Computed values

| crystal | space group | case | functional | remark | result | experimental value |
|---|---|---|---|---|---|---|
| trigonal GeSSe | P3̄m1, No. 164 | - | DFT-LDA | - | elastic constant C33 33.53 GPa; elastic constant C44 10.53 GPa; Poisson's ratio (Voigt–Reuss–Hill average) 0.284 | - |
| rhombohedral Pd₄Ni₃ intermetallic | R3̄m, No. 166 | (0001)-plane biaxial strain: +3% | GGA-PBEsol | - | (0001) out-of-plane strain -2.278 % | - |
| SnGeSe₄ | - | 2D slab, under an in-plane biaxial strain of -1.2% | SCAN | - | CBM depth below vacuum 5.47 eV | - |
| trigonal magnesium zinc oxide Mg₂ZnO₃ | P3̄m1, No. 164 | - | r2SCAN meta-GGA | - | formation energy per atom -2.46 eV/atom | - |
| hexagonal Cu₄MgPb intermetallic | P6̄m2, No. 187 | at 10 GPa | DFT-LDA | - | density of states N(E) averaged over approximately EF ± 0.2 eV 0.173 states/eV per atom | - |
| trigonal Ga₃As₂Sb | P3m1, No. 156 | in the In₃As₂Sb lattice | SevenNet-l3i5 (machine-learned potential) | - | elastic constant C44 20.24 GPa; Poisson's ratio (Voigt–Reuss–Hill average) 0.085; longitudinal sound velocity vl (polycrystalline) 3.374 km/s; aggregate shear-wave velocity VS 2.272 km/s; Debye temperature from elastic constants 232.7 K | - |
| zinc blende mercuric telluride | - | - | PET-OMat-S+D3(BJ) (machine-learned potential) | without LO-TO splitting | highest optical phonon frequency at Γ 113 cm^-1 | HgTe (zinc blende, F-43m): highest zone-centre phonon = 116 cm⁻¹ (film, 1.5 K, resonant Raman scattering) |
| orthorhombic scandium lead niobium oxide ScPb₂NbO₆ | Pmm2, No. 25 | -0.8% axial strain in the [010] direction | r2SCAN meta-GGA | - | strain energy per atom 0.499 meV/atom; σ_uniaxial (tensile > 0) -1.348 GPa | - |
| orthorhombic rhenium molybdenum oxide Re₃MoO₁₂ | Cmmm, No. 65 | - | PET-OMat-S (machine-learned potential) | - | GH 125.3 GPa; E_Hill 317.3 GPa; Poisson's ratio (Voigt–Reuss–Hill average) 0.266; longitudinal sound velocity vl (polycrystalline) 7.822 km/s; aggregate shear-wave velocity VS 4.417 km/s; Debye temperature from elastic constants 611.6 K | - |
| hexagonal ZrRuBi intermetallic | P6̄2m, No. 189 | - | GGA-PBE | doubtful: it includes the strain energy of another functional's geometry | formation energy per atom -0.11 eV/atom | - |
| trigonal PdAuSn₂ intermetallic | P3̄m1, No. 164 | +2% axial strain in the [0001] direction | GGA-PBEsol | - | theoretical Eg 0.00 eV | - |
| cubic TaCo₂ intermetallic | Fd3̄m, No. 227 | - | DFT-LDA | - | density of states N(E) averaged over approximately EF ± 0.2 eV 1.486 states/eV per atom; electron spin polarization in an energy window around EF -3.15 %; highest spin moment of any atom 0.084 μ_B | - |
| GaVAs2I2 | Cm | on the lattice of AlVAs2I2 | vdW-DF-cx | - | magnetic moment 0.11 Bohr magnetons per atom | - |
| tetragonal Y₄Pd₄AlBi intermetallic | P4/m, No. 83 | +3% axial strain in the [100] direction | AM05 | - | density of states N(E) averaged over approximately EF ± 0.2 eV 0.604 states/eV per atom | - |
| hexagonal tantalum mononitride | P6̄m2, No. 187 | - | r2SCAN meta-GGA | - | density of states N(E) averaged over approximately EF ± 0.2 eV 0.028 states/eV per atom; GH 258.2 GPa; E_Hill 625.5 GPa; ΔE (vs. P6̄2m phase) 22.23 meV/atom; Poisson's ratio (Voigt–Reuss–Hill average) 0.211; longitudinal sound velocity vl (polycrystalline) 6.849 km/s | TaN (ε, P-62m): Young's modulus = 575.65 GPa (293 K) |
| trigonal ZrHfS₃Se | P3m1, No. 156 | +1% axial strain in the [0001] direction | PBE+D3(BJ) | without LO-TO splitting | highest optical phonon frequency at Γ 331 cm^-1 | - |